[r2SCAN meta-GGA] PtAlO2 (R-3m): calculated VBM–CBM gap = 0.00 eV
[HSE06+D3] ZrSe2 (P-3m1): calculated VBM–CBM gap = 0.54 eV; vs measured: band gap = 1.18 eV
[HSE06 hybrid DFT] Li2WO4 (P212121): calculated VBM–CBM gap = 4.04 eV; vs measured: Li2WO4 (R-3): optical gap = 3.5 eV (indirect allowed Tauc fit, UV-Vis Kubelka-Munk Tauc plot)
[HSE06 hybrid DFT] In2SbP (R3m): calculated VBM–CBM gap = 0.00 eV
[DD-r²SCANH] KCl3 (Pa-3): calculated VBM–CBM gap = 5.71 eV
[r2SCAN meta-GGA] CuScSeS (C2/m): calculated VBM–CBM gap = 1.01 eV
[r2SCAN meta-GGA] Hf6RuAl2 (P-62m): calculated VBM–CBM gap = 0.00 eV
[HSE06 hybrid DFT] Sr2GaSbO6 (R3): calculated VBM–CBM gap = 4.86 eV; vs measured: Sr2GaSbO6 (I4/m): band gap = 3.52 eV (powder, 295 K, diffuse reflectance)
[HSE06 hybrid DFT] LiAsSe2 (Cc): calculated VBM–CBM gap = 1.34 eV; vs measured: band gap = 1.11 eV (powder)
[r²SCAN+rVV10] CsAmCl3 (P4/mbm): calculated VBM–CBM gap = 0.93 eV
[HSE06 hybrid DFT] KBr3 (Pnnm): calculated VBM–CBM gap = 3.25 eV
[HSE06 hybrid DFT] AgGaSiSe4 (I-4): calculated VBM–CBM gap = 2.72 eV; vs measured: AgGaSiSe4 (orthorhombic): band gap = 2.42 eV (100 K)
[HSE06 hybrid DFT] SnNbCl7 (Cm): calculated VBM–CBM gap = 2.10 eV
[r2SCAN meta-GGA] HfPdSb (Pnma): calculated VBM–CBM gap = 0.00 eV
[DD-r²SCANH with spin-orbit coupling] Au3NbSe4 (P-43m): calculated VBM–CBM gap = 1.38 eV
[DD-r²SCANH with spin-orbit coupling] Hg3(BO3)2 (R-3c): calculated VBM–CBM gap = 4.84 eV
[r2SCAN meta-GGA] Na9Li16Lu6Ir5 (P4mm): calculated VBM–CBM gap = 0.00 eV
[HSE06+D3] Cd2HfCl6 (P-1): calculated VBM–CBM gap = 2.71 eV
[r2SCAN meta-GGA] KOH (P21/c): calculated VBM–CBM gap = 4.56 eV
[DD-RSH-CAM with spin-orbit coupling] CsTlTeS2 (Cc): calculated VBM–CBM gap = 2.19 eV
[HSE06 hybrid DFT] NaHoTi2O6 (Pm) (remark: 4f levels left out): calculated VBM–CBM gap = 4.06 eV
[HSE06 hybrid DFT] Ag2Nb4O11 (Cmm2): calculated VBM–CBM gap = 3.16 eV; vs measured: Ag2Nb4O11 (R3c): band gap = 3.1 eV
[HSE06 hybrid DFT] BaAgHTe (P3m1): calculated VBM–CBM gap = 2.09 eV
[DD-r²SCANH with spin-orbit coupling] HgSc2O4 (Fd-3m): calculated VBM–CBM gap = 3.53 eV